[HSE06] Zn4SSeTe2 [Cm]: lattice constant a = 13.75 Å, b-axis lattice constant = 4.145 Å, lattice constant c = 7.180 Å, density ρ = 5.175 g/cm3, mean distance to the closest neighbouring atom = 2.459 Å, ∠(a, c) of the conventional cell = 100.0 degrees
[r2SCAN] MgCd2SSe2 [Immm]: lattice constant a = 3.922 Å, b-axis lattice constant = 5.537 Å, lattice constant c = 11.80 Å, density ρ = 5.692 g/cm3, mean distance to the closest neighbouring atom = 2.728 Å
[HSE06] HgZnSeS [Cc], +2.4% uniaxial strain along [010]: lattice constant a = 8.237 Å, b-axis lattice constant = 8.427 Å, lattice constant c = 6.967 Å, density ρ = 6.382 g/cm3, mean distance to the closest neighbouring atom = 2.441 Å, d_min(Hg–first shell) = 2.575 Å
[r2SCAN] AlBN2 [R3m], at 10 GPa: lattice constant a = 2.811 Å, lattice constant c = 27.63 Å, density ρ = 3.468 g/cm3, mean distance to the closest neighbouring atom = 1.637 Å, d_min(N–first shell) = 1.508 Å, largest N–ligand distance in the first coordination shell = 1.853 Å
[r2SCAN] BaCaTe3Zn [Cmcm, No. 63]: lattice constant a = 4.523 Å, b-axis lattice constant = 15.07 Å, lattice constant c = 11.86 Å, density ρ = 5.139 g/cm3, mean distance to the closest neighbouring atom = 2.895 Å, average distance from Ba to its 6 nearest neighbors = 3.538 Å
[r2SCAN] HgSTe4Zn4 [R3m, No. 160], +0.5% uniaxial strain along [1-100]: lattice constant a = 4.301 Å, lattice constant c = 52.71 Å, density ρ = 5.948 g/cm3, mean distance to the closest neighbouring atom = 2.577 Å, d_min(Te–first shell) = 2.630 Å, largest Te–ligand distance in the first coordination shell = 2.781 Å
[r2SCAN+D3(BJ)] NbSe3TeW [P3m1, No. 156]: lattice constant a = 3.424 Å, lattice constant c = 13.30 Å, density ρ = 7.888 g/cm3, mean distance to the closest neighbouring atom = 2.596 Å
[PBEsol] AgLi2Sn [F-43m, No. 216]: lattice constant a = 6.481 Å, density ρ = 5.867 g/cm3, mean distance to the closest neighbouring atom = 2.806 Å [measured: a = 6.552 Å (Li2EX series)]
[r2SCAN] rock-salt BaO [Fm-3m, No. 225]: lattice constant a = 5.544 Å, density ρ = 5.976 g/cm3, mean distance to the closest neighbouring atom = 2.772 Å, shortest interatomic distance involving Ba = 2.772 Å [measured: a = 5.53 Å (rock salt), density 5.992 g/cm³ (rock salt, 298 K, X-ray density)]
[r2SCAN] Mg2HgZn2Se5 [I-4m2]: lattice constant a = 4.144 Å, lattice constant c = 29.60 Å, density ρ = 5.063 g/cm3, mean distance to the closest neighbouring atom = 2.519 Å, d_min(Hg–first shell) = 2.659 Å, largest Hg–ligand distance in the first coordination shell = 2.659 Å
[r2SCAN] C6Si3Ta2Ti [P3m1, No. 156]: lattice constant a = 3.209 Å, lattice constant c = 16.23 Å, density ρ = 6.494 g/cm3, mean distance to the closest neighbouring atom = 1.956 Å
[r2SCAN] LaRh [P21/m]: lattice constant a = 3.967 Å, b-axis lattice constant = 4.142 Å, lattice constant c = 6.080 Å, density ρ = 8.503 g/cm3, mean distance to the closest neighbouring atom = 2.912 Å, average distance from La to its 7 nearest neighbors = 3.056 Å